First-principles data

Task: estimate the DFT (PBEsol) result for Mo5Ta4Ti in P4/mmm.
Answer: volume per atom 16.1 A^3/atom

Q: What does PET-OMat-S (machine-learned potential) give for Pt5Zn4Ga in P4/mmm?
A: The volume per atom is 14.7 A^3/atom.

Q: What does DFT (PBEsol) give for Ga5Sb3Se3 in Pmm2?
A: The volume per atom is 27.7 A^3/atom.

Q: What does DFT (r2SCAN) give for AsCTi2 in R-3m?
A: The volume per atom is 13.4 A^3/atom.

Q: What does DFT (r2SCAN) give for Mg2P2Sr in P-3m1?
A: The volume per atom is 23.2 A^3/atom.

Q: What does PET-OMat-S+D3(BJ) (machine-learned potential) give for YHI2 in R3m?
A: The volume per atom is 25.7 A^3/atom.

Q: What does DFT (PBEsol) give for NiCu3Al in R3m?
A: The volume per atom is 11.8 A^3/atom.

Q: What does DFT (r2SCAN) give for Zr5NiPt2 in P-4m2?
A: The volume per atom is 18.7 A^3/atom.

Q: What does PET-MAD-S 1.6 (machine-learned potential) give for P2PdSi3 in P1?
A: The volume per atom is 17.1 A^3/atom.

Task: estimate the DFT (PBEsol) result for MgZr in P4/nmm.
Answer: volume per atom 22.2 A^3/atom

Q: What does DFT (PBEsol) give for BiLa2SbY2 in Imma?
A: The volume per atom is 30.7 A^3/atom.

Q: What does MACE-MPA-0 (machine-learned potential) give for Rh4TiV3 in I4/mmm?
A: The volume per atom is 14.0 A^3/atom.

Task: estimate the PET-OMat-S (machine-learned potential) result for AuCu4 in I4/mmm.
Answer: volume per atom 13.1 A^3/atom

Task: estimate the DFT (r2SCAN) result for CoNiSi2Zr2 in Pmc2_1.
Answer: volume per atom 14.7 A^3/atom

Task: estimate the DFT (r2SCAN) result for As3N2Ni4SbSr4 in P1.
Answer: volume per atom 19.6 A^3/atom

Task: estimate the DFT (r2SCAN) result for Co3NiRh2 in C2/m (remark: doubtful).
Answer: volume per atom 12.0 A^3/atom

Task: estimate the DFT (PBEsol) result for Ga2MnRhRu2 in C2/m (remark: not the ground state).
Answer: volume per atom 13.2 A^3/atom

Q: What does DFT (LDA) give for MgPbSe3Sn in C2?
A: The volume per atom is 25.1 A^3/atom.

Task: estimate the DFT (r2SCAN) result for As2BaMnO8 in C2/m (remark: not the ground state).
Answer: volume per atom 14.0 A^3/atom

Q: What does hybrid DFT (HSE06) give for Al2Se3 in Cm?
A: The volume per atom is 25.4 A^3/atom.
Experimentally, Al2Se3 (Cc) has a volume of 24.63 Å³/atom (diffraction).

Q: What does DFT (PBEsol) give for ordered Hf0.25Zr1.75N in P3m1?
A: The volume per atom is 15.9 A^3/atom.

Task: estimate the DFT (r2SCAN) result for CHf2Ni in Cmcm.
Answer: volume per atom 14.4 A^3/atom

Task: estimate the DFT (PBEsol) result for BeNaP in P6_3/mmc.
Answer: volume per atom 16.9 A^3/atom

Q: What does DFT (r2SCAN) give for BaGe3Ni in Fmm2?
A: The volume per atom is 20.3 A^3/atom.

Q: What does DFT (r2SCAN) give for ordered Sc0.75Al0.25N in P-43m?
A: The volume per atom is 13.4 A^3/atom.

Task: estimate the DFT (r2SCAN) result for AlPbPt6 in P4/mmm.
Answer: volume per atom 16.0 A^3/atom

Task: estimate the HSEsol+SOC result for AgAuGa4La2 in Amm2.
Answer: volume per atom 20.4 A^3/atom

Task: estimate the DFT (r2SCAN) result for cubic BaSi2.
Answer: volume per atom 25.5 A^3/atom
As measured, BaSi2 (P-3m1) has a volume of 25.20 Å³/atom (diffraction).

Task: estimate the r2SCAN+D3(BJ)-ATM result for As2K2Pt in Cmcm.
Answer: volume per atom 27.4 A^3/atom

Task: estimate the MACE-MPA-0 (machine-learned potential) result for CaPbS3Sn2Te in C2/m.
Answer: volume per atom 27.9 A^3/atom

Task: estimate the DFT (PBEsol) result for MgWO4 in I41/a.
Answer: volume per atom 10.8 A^3/atom
In experiments on MgWO4 (P2/c), the volume is 10.98 Å³/atom (diffraction).

Task: estimate the PET-OMat-S (machine-learned potential) result for AgCuHPS4 in P1.
Answer: volume per atom 18.9 A^3/atom